Computed values

| formula | space group | case | theory | remark | result | measured |
|---|---|---|---|---|---|---|
| Na2IrO3 | C2/m, No. 12 | - | BLYP | - | ΔHf -1.33 eV per atom | - |
| CsNbB2O6 | Pmn21 | - | HSE06+D3 | - | unit-cell parameter a 7.522 angstrom; lattice constant b 3.956 angstrom; unit-cell parameter c 9.658 angstrom | a = 7.527, b = 3.988, c = 9.717 Å (diffraction, on the paper's own axes) |
| CsBi3Se5 | Pnma | - | r²SCAN-L | - | V/N 33.3 A^3/atom | volume = 32.86 Å³/atom (293 K, diffraction) |
| 3C-Ag | - | - | DFT-LDA | - | V/N 16.0 A^3/atom | volume = 17.05 Å³/atom (293 K, diffraction) |
| D03 Fe3Ga | Fm-3m, No. 225 | - | rev-vdW-DF2 | - | bulk modulus K 186 GPa | - |
| TmPO4 | I41/amd, No. 141 | - | HSEsol | - | V/N 11.2 A^3/atom | volume = 11.62 Å³/atom (diffraction) |
| BaV2O6·H2O | P212121, No. 19 | - | r²SCAN+rVV10 | - | G_iso 19.2 GPa; E_iso 49.1 GPa; Poisson coefficient ν in the isotropic approximation 0.279; second-order elastic constant C11 60.7 GPa; second-order elastic constant C12 31.6 GPa; second-order elastic constant C13 25.7 GPa | - |
| Ru2Si3 | Pbcn, No. 60 | - | GGA-PBEsol | - | unit-cell parameter a 11.022 angstrom; lattice constant b 8.938 angstrom; unit-cell parameter c 5.517 angstrom | a = 10.991, b = 8.905, c = 5.495 Å (diffraction, on the paper's own axes) |
| tetragonal CsO2 | I4/mmm | - | MS2 | - | magnetic moment 0.33 μB/atom | - |
| spinel Er2CdS4 | - | geometry optimized with r2SCAN | G0W0 from r²SCAN | 4f levels left out | calculated direct gap Eg^dir 2.71 eV | band gap = 1.8 eV (spinel) |
| OsGe2 | C2/m, No. 12 | - | vdW-DF2 | - | calculated E_gap 0.00 eV | - |
| α-ZrW2O8 | - | - | revTPSS | - | calculated direct gap Eg^dir 3.82 eV | band gap = 4.0 eV (powder) |